Calculated properties

compound; symmetry; case; functional; remark; result; measured
LiAsSe2; Cc; -; HSE06; -; magnetic moment 0.00 μB/atom; -
CeW4B5; Cmcm; -; PBE; -; "density 12.85 g/cc; E_compound − E_competing phases 38 meV atom⁻¹; E_coh per atom 7.30 eV per atom; DOS at the Fermi level 0.63 per eV per atom"; -
CsCl-type IrLu; -; -; r2SCAN; -; computed E_gap 0.00 eV; -
Th3NbSn5; P63/mcm; -; r2SCAN; -; magnetic moment 0.00 μB/atom; -
Sc2B3C9; Pm; -; PBE; -; formation energy per atom -0.23 eV per atom; -
V2LiO4; Pmc2_1; -; r2SCAN; -; "density 4.22 g/cc; E_compound − E_competing phases 4 meV atom⁻¹; E_coh per atom 5.80 eV per atom; DOS at the Fermi level 0.31 per eV per atom"; -
AlCsS2; P-43m; -; r2SCAN; -; computed E_gap 3.81 eV; -
IrRu5Ta2B; P4/nmm; -; r2SCAN; -; formation energy per atom -0.46 eV per atom; -
CuLiSi; Fmmm; -; r2SCAN; -; computed E_gap 0.00 eV; -
H3B7O9; R3; -; PBE; -; atomic volume 27.6 Å³ per atom; -
PtZrLi2; F-43m; -; PBE; -; "density 7.61 g/cc; E_compound − E_competing phases 89 meV atom⁻¹; E_coh per atom 4.20 eV per atom; DOS at the Fermi level 0.85 per eV per atom"; -
Ga2Cd2Sr; I4/mmm; -; r2SCAN; -; formation energy per atom -0.41 eV per atom; -
V4O7F; Cm; -; r²SCAN+U; -; "largest local moment 1.39 μB; saturation magnetization 0.47 T; energy by which FM order is favored over the best competing order 18 meV per magnetic atom"; -
Ir2NbB2; Cc; non-spin-polarized; PBE; -; formation energy per atom -0.50 eV per atom; -
CrSrF6; C2/m; -; r²SCAN+U; -; atomic volume 12.5 Å³ per atom; CrSrF6 (R-3m): volume 12.52 Å³/atom (diffraction)
FeBaRaTeO6; C2/m; -; r²SCAN+U; -; magnetic moment 0.00 μB/atom; -
H4O5S; P1; -; r²SCANh; -; atomic volume 12.2 Å³ per atom; H4O5S (P21/c): volume 9.63 Å³/atom (160 K, diffraction)
YbOBr; P4/nmm; -; r2SCAN; -; "largest local moment 0.91 μB; saturation magnetization 0.19 T; energy by which FM order is favored over the best competing order 0.0 meV per magnetic atom"; -
AgSnF6; P-1; -; PBE; -; "largest local moment 0.56 μB; saturation magnetization 0.00 T; energy by which FM order is favored over the best competing order -4 meV per magnetic atom"; -
Fe2Rb3Br2Cl7; Cm; -; r²SCAN+U+rVV10; -; atomic volume 27.3 Å³ per atom; -
CsDyCdSe3; Cmcm; -; HSE06; 4f levels left out; computed E_gap 3.11 eV; band gap 2.51 eV (single crystal, (001) face)
La2AuTl; Pmma; -; r2SCAN; -; atomic volume 29.0 Å³ per atom; -
high-temperature V3O5; C2/c; -; r²SCAN+U; -; formation energy per atom -2.48 eV per atom; V3O5 (P2/c): formation enthalpy -1933 kJ/mol, or -2.5043 eV/atom (298 K)
CrBO3; Pnma; -; PBE; -; formation energy per atom -2.12 eV per atom; -
CrNdOS; P4/nmm; -; r²SCAN linear response, mean field; -; linear-response MFA antiferromagnetic transition temperature T_N 1838 K; -
LaH2; Pnma; -; PBE; -; atomic volume 13.9 Å³ per atom; LaH2 (Fm-3m): volume 15.09 Å³/atom (diffraction)
GdRb3F6; P-3m1; -; r2SCAN; the magnetic order is undecided; magnetic moment 0.70 μB/atom; -
Na5Ni3O8; C2/m; -; r2SCAN; the magnetic order is undecided; magnetic moment 0.06 μB/atom; -
Li3AsF6; C2/m; -; r2SCAN; -; "density 2.99 g/cc; E_compound − E_competing phases 45 meV atom⁻¹"; -
CuMo3Se4; P-1; -; r²SCAN+rVV10; -; magnetic moment 0.00 μB/atom; -
NiPO2F3; Cc; -; r²SCAN+U+rVV10; -; magnetic moment 0.00 μB/atom; -
Cu2MgS2; Ibam; -; HSEsol; -; formation energy per atom -0.71 eV per atom; -